mBJ gives RbCrTeO6 [No. 149] (at 10 GPa) a largest local spin magnetic moment μ_spin of 0.916 Bohr magnetons.
r2SCAN gives CuInS2 (copper indium sulfide) [No. 43] (I-4 order) a cell parameter a of 7.807 Å, a b-axis length of 7.808 Å, a cell parameter along the c axis of 11.13 Å, a ρ_calc of 4.748 g/cm3 and an average distance from each atom to its closest neighbor of 2.355 Å. In the lab, CuInS2 (chalcopyrite, I-42d) shows a density of 4.75 g/cm³.
rVV10 predicts that UBiTe [No. 129] has a total magnetic moment per atom of 0.92 Bohr magnetons per atom. As measured, UBiTe (P4/nmm) has a saturation moment per atom of 0.7333 μB (single crystal, along c, 2 K, VSM magnetisation against field).
r2SCAN gives Sc2SSe2 [No. 109] (at 2 GPa) an atomic volume of 31.0 Å^3/atom.
PBEsol predicts that Gd2Pd6In [P-3m1] (-1.5% uniaxial strain along [0001]) has a cell parameter a of 5.693 Å, a cell parameter along the c axis of 5.913 Å, a ρ_calc of 10.68 g/cm3, an average distance from each atom to its closest neighbor of 2.665 Å, a shortest Gd–X distance (X in the first shell) of 2.956 Å and a longest Gd–neighbour distance in the first coordination sphere of 3.472 Å.
N12 gives NiSi (nickel monosilicide) [No. 12] an electronic density of states near the Fermi level (within about 0.2 eV) of 0.320 states/eV per atom.
PET-OMat-S (machine-learned potential) predicts that Rh2CoSi [I4/mmm] has a minimum optical phonon frequency ω_min at the Γ point (imaginary modes negative) of 112.6 cm-1.
PET-OMAD-S (machine-learned potential) predicts that Sc2CuAl3 [No. 156] has a single-crystal elastic constant C44 of 67.44 GPa, a Poisson's ratio (Hill) of 0.221, a polycrystalline longitudinal sound velocity of 6.464 km s⁻¹, a transverse acoustic velocity vT in polycrystalline form of 3.870 km s⁻¹ and a Debye characteristic temperature from elastic data of 491.8 K.
HSE06 gives Cr4Sn [No. 87] a calculated E_gap of 0.00 eV.
HSE06 gives HfTiTl4Al6 [No. 42] a calculated E_gap of 0.00 eV.
HSE06 gives Sn2HfGe3Se12 [No. 1] a calculated E_gap of 2.08 eV.
WC predicts that NbTe (niobium monotelluride) [No. 194] has an electronic density of states near the Fermi level (within about 0.2 eV) of 0.746 states/eV per atom and an average band velocity magnitude at EF of 4.332 10⁵ m/s.
PBEsol gives Bi2GaS4Cl [No. 12] (at 1.5 GPa) (remark: doubtful: it relaxed to a cell whose proportions differ from the given one's by over 8%) a me* of 0.25 m_0.
PBEsol predicts that CrCu3 [No. 59] (+2% biaxial strain in the (001) plane) has an atomic volume of 12.4 Å^3/atom.
PBEsol predicts that CsNa2As [No. 160] has an atomic volume of 36.1 Å^3/atom.
PET-MAD-S 1.6 (machine-learned potential) predicts that WIr5 [Amm2] (+1.2% biaxial strain in the (100) plane) has an atomic volume of 14.8 Å^3/atom.
r2SCAN gives TaCoIrAl5 [No. 1] a formation energy of -0.38 eV per atom.
r2SCAN predicts that CuPN2 [No. 122] has an incompressibility of 224 GPa.
vdW-DF2 gives HfTa2TiO8 [No. 10] an optical reflectance for 589 nm light of 5.895 %, a refractive index at a wavelength of 589 nm of 1.639, an extinction coefficient κ (λ = 589 nm) of 0.043, a refractive index at a wavelength of 193 nm of 1.890 and an extinction coefficient κ (λ = 193 nm) of 1.088.
SevenNet-0 (machine-learned potential) gives PbSnHgSe3 [No. 11] a formation energy of -0.34 eV per atom.
r2SCAN gives BaCuTeO6 [No. 149] an electronic density of states near the Fermi level (within about 0.4 eV) of 0.461 states/eV per atom.
GFN1-xTB (tight binding) predicts that Ga3AlPAs3 [No. 156] (+1% biaxial strain in the (10-10) plane) has an E(ε) − E(0) of 1.603 meV/atom and an avg. in-plane stress (+ = tension) of 1.124 GPa.
PET-OMat-S (machine-learned potential) predicts that Hf2TaGe2 [No. 127] (remark: without LO-TO splitting) has a highest-frequency Γ mode without LO–TO splitting of 268 cm-1.
r2SCAN predicts that Sc4N [No. 64] has a formation energy of -0.76 eV per atom.
HSE06 predicts that LiZrRhSi [No. 216] has a me* of 1.36 m_0.
r2SCAN gives Ba2MnP2O8 [No. 12] (+0.8% biaxial strain in the (001) plane) (remark: doubtful) a hole effective mass mh* harmonically averaged over directions of 1.944 m_0.
HSE06 gives BaZnGe2O6 [R-3] (remark: doubtful) a hole effective mass mh* harmonically averaged over directions of 1.952 m_0.
HISS predicts that LaHgGa [No. 194] has an atomic volume of 25.5 Å^3/atom.
revTPSS predicts that AlBNAs [No. 156] has an electronic density of states near the Fermi level (within about 0.4 eV) of 0.132 states/eV per atom.
r2SCAN gives Mg4SSeTe2 [No. 12] a ⟨d⟩ from the Mg site to its 6 NNs of 2.826 Å.
r2SCAN+D3(BJ) gives WTiMo2S8 [No. 44] a longest Mo–neighbour distance in the first coordination sphere of 2.413 Å.
r2SCAN predicts that Cs2SiF6 (cesium hexafluorosilicate) [No. 225] has a ρ_calc of 3.888 g/cm3, an average distance from each atom to its closest neighbor of 2.031 Å, a cell parameter a of 8.865 Å and a ⟨d⟩ from the Si site to its 6 NNs of 1.704 Å. As measured, it has a = 8.895 Å (powder, Debye-Scherrer X-ray diffraction).